Computed values

Task: estimate the r2SCAN meta-GGA result for BaPb3O4 (P-62c).
Answer: bulk elastic modulus 33 GPa

Task: estimate the r2SCAN meta-GGA result for tetragonal NaPdTl2F6 (I4/mmm, no. 139).
Answer: computed energy gap 0.00 eV

Q: What does DFT (PBEsol) give for rhombohedral SrAuBi (R3m, no. 160)?
A: The formation enthalpy is -0.70 eV per atom.

Task: estimate the r2SCAN meta-GGA result for triclinic C18H10F2N2Se4 (P-1, no. 2).
Answer: density of states within about 0.4 eV of the Fermi energy 0.091 states/eV per atom

Task: estimate the DFT (PBEsol) result for rhombohedral Pt3CuGe6 (R-3m, no. 166) (+2% uniaxial deformation along [0001]).
Answer: computed energy gap 0.00 eV

Task: estimate the PET-OMat-S (machine-learned potential) result for hexagonal YNiIn (P6_3/mmc, no. 194).
Answer: G_H 23.05 GPa, isotropic Young's modulus in the Voigt–Reuss–Hill (VRH) scheme 62.74 GPa, structural energy difference relative to the P-62m form 89.85 meV per atom, VRH Poisson's ratio 0.361, polycrystalline longitudinal elastic wave velocity v_l 3.886 km s⁻¹ and S-wave velocity of the polycrystalline material 1.812 km s⁻¹

Task: estimate the DFT (PBEsol) result for orthorhombic Y3GaO6 (Cmc2_1, no. 36).
Answer: m_e* 0.46 m0

Q: What does DD-r2SCANH give for trigonal ordered Ba0.5Sr0.5Al2O4 (P-31m, no. 162)?
A: The computed minimum direct band gap is 7.961 eV.

Task: estimate the PET-OMat-S (machine-learned potential) result for trigonal Ba2Li6In (P-3m1, no. 164).
Answer: formation enthalpy -0.10 eV per atom

Q: What does r2SCAN+D3(BJ) give for C14H16N2S6 (P-1) (at 4 GPa)?
A: The m_e* is 1.35 m0.

Task: estimate the DFT-LDA result for monoclinic ordered ZnSe0.2Te0.8 (Cm, no. 8) (+3% [001] uniaxial strain, lateral dimensions fixed).
Answer: orientationally averaged effective hole mass (harmonic average) 0.179 m0, E(ε) − E(0) 7.213 meV per atom and σ (uniaxial, tension positive) 2.843 GPa

Q: What does MS-PBEl give for WGe2 (I4/mmm) (-2.4% biaxial strain in the (110) plane)?
A: The density of states within about 0.2 eV of the Fermi energy is 0.206 states/eV per atom and the mean magnitude of the group velocity on the Fermi surface is 4.571 10⁵ m/s.

Task: estimate the MACE-MPA-0 (machine-learned potential) result for tetragonal TiAuIn2 (P4/mmm, no. 123).
Answer: lowest optical phonon frequency at Γ (imaginary shown as negative) 46.88 cm-1

Q: What does BEEF-vdW give for tetragonal ZrNbMn2 (I4_1/amd, no. 141) (spin-restricted) (remark: doubtful: it includes the strain energy of another functional's geometry)?
A: The ΔE vs. FM start is 3.63 meV per Mn atom.

Q: What does DFT-LDA give for orthorhombic Na2CdBr4 (Cmmm, no. 65) (-2.25% [001] uniaxial strain, lateral dimensions fixed) (remark: doubtful)?
A: The orientationally averaged effective hole mass (harmonic average) is 1.525 m0.

Task: estimate the DFT-LDA result for Na2TlInI4 (Imma).
Answer: m_e* 0.45 m0

Q: What does r2SCAN meta-GGA give for monoclinic YNbS4 (C2/c, no. 15)?
A: The orientationally averaged effective hole mass (harmonic average) is 0.442 m0.

Q: What does DFT (PBEsol) give for orthorhombic MgInF5 (Immm, no. 71)?
A: The cell volume per atom is 13.8 Å^3/atom.

Task: estimate the r2SCAN meta-GGA result for tetragonal PdAgGa2 (P4/mmm, no. 123) (in the unit cell of PdCuGa2).
Answer: density of states within about 0.2 eV of the Fermi energy 0.241 states/eV per atom and mean magnitude of the group velocity on the Fermi surface 10.35 10⁵ m/s

Task: estimate the mBJ result for kesterite-type copper zinc germanium sulfide (-3% [110] uniaxial strain, lateral dimensions fixed).
Answer: computed energy gap 1.37 eV
Measurements on unstrained Cu2ZnGeS4 (I-4) find a band gap of 2.11 eV (10 K, optical transmission).

Q: What does rVV10 give for triclinic C6H22Br4N2Sn (P-1, no. 2) (at a pressure of 2 GPa)?
A: The cell volume per atom is 10.3 Å^3/atom.

Task: estimate the HSEsol result for cubic BaPdZn3 (Pm-3m, no. 221) (at a pressure of 2 GPa).
Answer: cell volume per atom 22.3 Å^3/atom

Q: What does r2SCAN+rVV10 give for orthorhombic ordered SnS0.5Se1.5 (Pmn2_1, no. 31) (remark: doubtful)?
A: The orientationally averaged effective hole mass (harmonic average) is 0.481 m0.

Task: estimate the HSE06 hybrid DFT result for monoclinic ordered Sr0.5Ca1.5RuGa (Cm, no. 8) ([010], [100] shear strain component = +3.38%).
Answer: computed energy gap 0.00 eV